Simulation summary

Ti₂MgCaN₄ (space group R-3m) was studied in r²SCAN (remark: without LO-TO splitting), where its ω_max(Γ) equals 697 cm⁻¹.
TaTlBr₈ (space group P-1) was studied in r²SCAN+rVV10 (remark: without LO-TO splitting), where its ω_max(Γ) equals 250 cm⁻¹.
Within GGA-PBEsol, TaCuN₂ (space group P2₁/m) (remark: without LO-TO splitting) is found to have an ω_max(Γ) of 780 cm⁻¹.
CaCdSe₄C₄N₄ (space group I-4) was studied in r²SCAN (remark: without LO-TO splitting), where its ω_max(Γ) equals 2165 cm⁻¹.
Within r²SCAN, Sr4SnO6 (space group R-3c) (remark: without LO-TO splitting) is found to have an ω_max(Γ) of 569 cm⁻¹.
Al₂BaTe₄ (space group I422) was studied in r²SCAN+rVV10 (remark: without LO-TO splitting), where its ω_max(Γ) equals 353 cm⁻¹.
Within r²SCAN, K₂Si₄O₉ (space group C2) (remark: without LO-TO splitting) is found to have an ω_max(Γ) of 1237 cm⁻¹. Experiment gives K2Si4O9 (P-1) a highest zone-centre phonon of 1154 cm⁻¹ (powder, micro-Raman).
InPS4 (space group Pc) was studied in r²SCAN+rVV10 (remark: without LO-TO splitting), where its ω_max(Γ) equals 582 cm⁻¹.